Task: estimate the PET-OMAD-S+D3(BJ) (machine-learned potential) result for Al<sub>4</sub>P<sub>3</sub>As (space group R3m).
Answer: cell volume per atom 20.5 Å³ per atom

Q: What does AM05 give for rock-salt HfN (space group Fm-3m)?
A: The cell volume per atom is 11.3 Å³ per atom.
When it is measured, the volume is 11.53 Å³/atom (diffraction).

Task: estimate the revPBE0 result for Mn2Pb3Se2Te3 (space group R3m) (remark: not the ground state).
Answer: cell volume per atom 29.3 Å³ per atom

Task: estimate the r²SCAN result for GaAl<sub>4</sub>N<sub>2</sub>P<sub>3</sub> (space group I-4m2) (-2.4% biaxial strain in the (001) plane).
Answer: cell volume per atom 15.4 Å³ per atom

Task: estimate the HSE03 result for NaCu4P3 (space group R-3m).
Answer: cell volume per atom 16.3 Å³ per atom

Task: estimate the r²SCAN result for Al<sub>4</sub>SiC<sub>4</sub> (space group P6<sub>3</sub>mc) (+1% uniaxial strain along [1-100]).
Answer: cell volume per atom 11.3 Å³ per atom
In the lab, unstrained Al4SiC4 (P63mc) shows a volume of 11.20 Å³/atom (298 K, diffraction).

Q: What does HSE give for delafossite CuInO<sub>2</sub> (-0.75% uniaxial strain along [11-20])?
A: The cell volume per atom is 13.7 Å³ per atom.
In the lab, unstrained CuInO2 (R-3m) shows a volume of 13.60 Å³/atom (diffraction).

Task: estimate the revTPSS result for VAu (space group P4/nmm) (at 16 GPa).
Answer: cell volume per atom 14.1 Å³ per atom

Task: estimate the GGA-PBEsol result for Li3Ag3In2Al4Se12 (space group I-4).
Answer: cell volume per atom 24.4 Å³ per atom

Q: What does rev-vdW-DF2 give for BaRh<sub>2</sub>Ga intermetallic (space group R-3m)?
A: The cell volume per atom is 23.6 Å³ per atom.

Q: What does HSE give for calcium aluminum oxide (CaAl<sub>2</sub>O<sub>4</sub>) (space group P2<sub>1</sub>/m) (+0.8% biaxial strain in the (001) plane)?
A: The cell volume per atom is 10.4 Å³ per atom.
As measured, unstrained CaAl2O4 (P21/c) has a volume of 12.76 Å³/atom (diffraction).

Q: What does r2SCAN+D3(BJ) give for MgCu<sub>2</sub>SiS<sub>4</sub> (space group I-42m) (+0.75% biaxial strain in the (001) plane)?
A: The cell volume per atom is 18.4 Å³ per atom.
In the lab, unstrained MgCu2SiS4 (Pmn21) shows a volume of 18.83 Å³/atom (293 K, diffraction).

Q: What does GGA-PBEsol give for CoNi<sub>3</sub>Ag<sub>2</sub> intermetallic (space group P2/m)?
A: The cell volume per atom is 12.5 Å³ per atom.

Q: What does r2SCAN+SOC give for CdMg<sub>3</sub>SeTe<sub>3</sub> (space group Amm2)?
A: The cell volume per atom is 32.3 Å³ per atom.

Task: estimate the MACE-MPA-0 (machine-learned potential) result for MgZrGa<sub>2</sub> intermetallic (space group P4/mmm).
Answer: cell volume per atom 18.3 Å³ per atom

Task: estimate the r2SCAN+D3(BJ)-ATM result for calcium tin oxide (Ca<sub>2</sub>SnO<sub>4</sub>) (space group Pbam) (at 12 GPa).
Answer: cell volume per atom 12.0 Å³ per atom
In the lab, Ca2SnO4 (Pbam) at ambient pressure shows a volume of 13.02 Å³/atom (diffraction).

Task: estimate the r2SCAN+SOC result for indium telluride (In<sub>2</sub>Te) (space group Cmcm) (+2% biaxial strain in the (100) plane).
Answer: cell volume per atom 31.5 Å³ per atom

Q: What does r²SCAN give for Fe<sub>4</sub>ZnGa<sub>3</sub>Al<sub>4</sub> intermetallic (space group Imm2)?
A: The cell volume per atom is 12.5 Å³ per atom.

Task: estimate the GGA-PBEsol result for Pt<sub>3</sub>Au<sub>2</sub> intermetallic (space group P-3m1) (+2% biaxial strain in the (11-20) plane).
Answer: cell volume per atom 16.1 Å³ per atom

Task: estimate the r²SCAN result for chalcopyrite BeSiAs<sub>2</sub>.
Answer: cell volume per atom 18.9 Å³ per atom

Task: estimate the HISS+SOC result for α-Ta.
Answer: cell volume per atom 18.1 Å³ per atom
Experimentally, it has a volume of 18.06 Å³/atom (diffraction).

Q: What does GGA-PBEsol give for hafnium zirconium phosphide (HfZr<sub>3</sub>P<sub>4</sub>) (space group Pm-3m)?
A: The cell volume per atom is 17.8 Å³ per atom.

Q: What does MACE-MPA-0 (machine-learned potential) give for Pd<sub>2</sub>CuSn<sub>4</sub> intermetallic (space group R-3m)?
A: The cell volume per atom is 21.6 Å³ per atom.

Task: estimate the HSEsol result for ScLa<sub>2</sub>Y intermetallic (space group P4/mmm).
Answer: cell volume per atom 32.7 Å³ per atom